Computed values

| Formula | Space group | Case | Theory | Remark | top zone-centre optical mode [cm^-1] | experiment |
|---|---|---|---|---|---|---|
| Cs3AuC4N4 | R3c | - | PET-OMat-S (machine-learned potential) | without LO-TO splitting | 2120 | - |
| Zr2P2O | C2/m | -1% biaxial strain in the (100) plane | DFT (PBEsol) | without LO-TO splitting | 599 | - |
| Mo3WSSe7 | P3m1 | - | rVV10 | without LO-TO splitting | 407 | - |
| TlCr2 | I4/mmm | - | GAM | without LO-TO splitting | 326 | - |
| fct PtCo | - | +2% axial strain along [001] at fixed cross-section | r2SCAN meta-GGA | without LO-TO splitting | 195 | - |
| ordered Mg0.2Cd0.8Se | I-4 | - | r2SCAN meta-GGA | without LO-TO splitting | 275 | - |
| Zr3HfSc | Cm | (001) in-plane biaxial strain of +2.4% | r2SCAN meta-GGA | without LO-TO splitting | 190 | - |
| divanadium nitride | Pnnm | - | r2SCAN meta-GGA | without LO-TO splitting | 645 | - |
| antifluorite dilithium oxide | - | +1.6% [110] uniaxial strain | DFT (PBEsol) | without LO-TO splitting | 539 | unstrained Li2O (antifluorite, Fm-3m): highest zone-centre phonon = 520 cm⁻¹ (powder, Raman spectroscopy) |
| PtTi3N | Pmmm | - | DFT (PBEsol) | without LO-TO splitting | 696 | - |
| wurtzite zinc monoselenide | - | P = 2 GPa | PET-OMAD-S (machine-learned potential) | without LO-TO splitting | 224 | ZnSe (zincblende, F-43m) at ambient pressure: highest zone-centre phonon = 207 cm⁻¹ (Raman scattering) |
| TlIrZrMg | F-43m | - | SG4 | without LO-TO splitting | 285 | - |
| Co2RuNb | P4/mmm | lattice fixed to that of VRuCo2 | HSE12s | doubtful; without LO-TO splitting | 414 | - |
| ordered CdS0.5Se0.5 | I-42d | - | HSE06 hybrid DFT | without LO-TO splitting | 274 | - |
| CdCs2Cl3I | I4mm | - | DFT-LDA | without LO-TO splitting | 227 | - |
| TaW2Cr | Imm2 | - | DFT (PBEsol) | without LO-TO splitting | 291 | - |
| SnNi3 | P63/mmc | -1.2% [1-100] uniaxial strain | MACE-MPA-0 (machine-learned potential) | without LO-TO splitting | 246 | - |
| TiClBr3 | Cc | - | r²SCAN+D3(BJ) | without LO-TO splitting | 426 | - |
| PtZrHfSe6 | P3m1 | +3.38% [11-20]/[1-100] shear strain | r²SCAN+D3(BJ) | without LO-TO splitting | 268 | - |
| SnNi3N | Pm-3m | (111) in-plane biaxial strain of -1.5% | optB88-vdW | without LO-TO splitting | 490 | - |
| zinc blende indium monophosphide | F-43m | (110) in-plane biaxial strain of +2% | r2SCAN meta-GGA | without LO-TO splitting | 288 | unstrained InP (zinc blende, F-43m): highest zone-centre phonon = 305 cm⁻¹ (single crystal, 300 K, Raman scattering) |
| alpha-plumbic oxide | - | +1.2% [001]/[100] shear strain | PET-MAD-S 1.6 (machine-learned potential) | without LO-TO splitting | 621 | unstrained PbO2 (P42/mnm): highest zone-centre phonon = 653 cm⁻¹ (Raman) |
| NbTiPb2O6 | P4/mmm | (001) in-plane biaxial strain of +1% | DFT (PBEsol) | without LO-TO splitting | 648 | - |
| GaMg3N | Pm-3m | - | DFT-LDA | without LO-TO splitting | 521 | - |
| PbSn3Si2 | Imm2 | - | r2SCAN meta-GGA | without LO-TO splitting | 324 | - |
| Ni2Ru2GeSi | P4mm | - | PET-OMat-S (machine-learned potential) | without LO-TO splitting | 402 | - |
| Ca2SrBaAs2O | I4mm | lattice fixed to that of BaSrCa2Sb2O | HSE06 hybrid DFT | without LO-TO splitting | 312 | - |
| IrZr2 | I4/mcm | - | HSE06 hybrid DFT | without LO-TO splitting | 206 | - |
| IrLaAs | I41md | +2% biaxial strain parallel to (100), zero out-of-plane strain | r2SCAN meta-GGA | without LO-TO splitting | 219 | - |
| Y2HfZrN2O4 | C2 | - | MACE-MPA-0+D3(BJ) (machine-learned potential) | without LO-TO splitting | 812 | - |
| SnCdCu2Se3Te | Cm | -1.5% biaxial strain parallel to (010), zero out-of-plane strain | r2SCAN meta-GGA | without LO-TO splitting | 230 | - |
| Mg2Pt3As | R-3m | - | HSE06 hybrid DFT | without LO-TO splitting | 286 | - |